LaRu2SiAs (space group I4mm, No. 107) was studied in OFR2 (remark: doubtful: it includes the strain energy of another functional's geometry), where its formation enthalpy equals -0.88 eV/atom. Within DFT-HSE06, Si substituting for Ti in Ruddlesden–Popper Sr3Ti2O7 (space group I4/mmm) (1 in 8) is found to have a calculated largest energy gap near the Fermi level of 3.373 eV and a calculated HOMO-LUMO gap of 3.373 eV. In the lab, undoped Sr3Ti2O7 (I4/mmm) shows a band gap of 3.44 eV (powder, 295 K, diffuse reflectance). Within vdW-DF-C09, a neutral missing scandium atom (V_{Sc}) (14-fold site) in Sc-Zn-Al compound Sc4Zn3Al (space group R-3m, No. 166) (pure-element reservoirs, 32-atom supercell) (remark: doubtful: it includes the strain energy of another functional's geometry) is found to have an E_f of 2.70 eV. the niobium cobalt phosphide NbCoP (space group Pnma, No. 62) was studied in SevenNet-l3i5 (machine-learned potential), where its volume equals 12.9 Å3/atom. A neutral Zn vacancy (site 2 of 3) in Ba2Pt3PdZn4 (space group P-4m2) (30-atom cell) was studied in DFT-r2SCAN, where its average DOS within approximately ±0.4 eV of the Fermi level equals 0.293 states/eV per atom. Within HISS, the (101) surface plane of niobium nickel phosphide Nb4NiP (space group P4/mcc, No. 124) (5.8 Å thick film) is found to have a work function of 4.00 eV. The (100) surface plane of Mn-Pt-Zn compound Mn2Pt5Zn (space group Pbam, No. 55) (13.6 Å thick film) was studied in SOGGA, where its work function equals 4.58 eV. The (101) surface plane of Sr-Ga compound SrGa6 (space group P4/nbm, No. 125) (4.8 Å thick film) was studied in DFT-PBEsol (remark: doubtful: the cells may differ in a second way, such as a distortion that only some of them made, so their differences needn't come from the stated change), where its work function equals 3.27 eV.